Computed values

monoclinic CsH₂PO₄ in P2₁ was studied in r2SCAN+rVV10, where its energy of formation equals -2.00 eV/atom. In the lab, CsH2PO4 (P21/m) shows a formation enthalpy of -374 kcal/mol (298 K).
Within HSEsol, Cd4Br3Cl5 in Pm is found to have a calculated band gap of 4.30 eV.
monoclinic SrBr₂ in P2₁/c was studied in r2SCAN, where its net moment equals 0.00 μB/atom.
tetragonal Co₂SrS₂ in I4/mmm (treated as non-magnetic) was studied in r2SCAN, where its energy of formation equals -0.77 eV/atom.
Within r2SCAN+D4, tetragonal AgLi₃Te₄F₂₀ in I4̄ is found to have a density of 4.33 g/cm³ and an energy above competing phases of 10 meV/atom.
rhombohedral Ag₃SbS₄ in R3c was studied in r2SCAN, where its volume equals 22.0 Å³/atom.
monoclinic FeNbO4 in P2/c was studied in r2SCAN, where its volume equals 10.9 Å³/atom. Experiment gives it a volume of 10.82 Å³/atom (diffraction).
orthorhombic MnLi₂S₂ in Ibam was studied in r2SCAN, where its density equals 2.53 g/cm³, its energy above competing phases equals 64 meV/atom and its cohesive energy equals 3.75 eV/atom.
Within r2SCAN+rVV10, K2PdI6 in I4/mmm is found to have a net moment of 0.00 μB/atom.
tetragonal Mn₈LiGe₃ in I4̄m2 was studied in r2SCAN, where its energy of formation equals -0.16 eV/atom.
Within r2SCAN+rVV10, tetragonal Au₂HgSiTe₄ in I4̄ is found to have a bulk modulus of 24 GPa.
triclinic NbMnPb₂O₆ in P1 was studied in r2SCAN+rVV10, where its lead of parallel spins over the best other order equals -12 meV per magnetic atom.
Within r2SCAN+rVV10, tetragonal Mn₄Co₃S₆Br₂ in P4̄m2 is found to have an energy of formation of -0.85 eV/atom.
Within r2SCAN+U, triclinic Co₂NiMg₂O₅ in P1̄ is found to have a volume of 9.4 Å³/atom.
tetragonal Fe₄LiP in I422 was studied in r2SCAN, where its largest atomic moment equals 2.71 μB, its magnetisation equals 1.73 T, its size of the spin polarisation at Fermi level equals 59 % and its lead of parallel spins over the best other order equals 104.6 meV per magnetic atom.
Within r2SCAN, orthorhombic Zn₅Ba in Cmcm (treated as non-magnetic) is found to have a density of 6.54 g/cm³, a cohesive energy of 1.83 eV/atom and a states at Fermi level of 0.37 per eV per atom.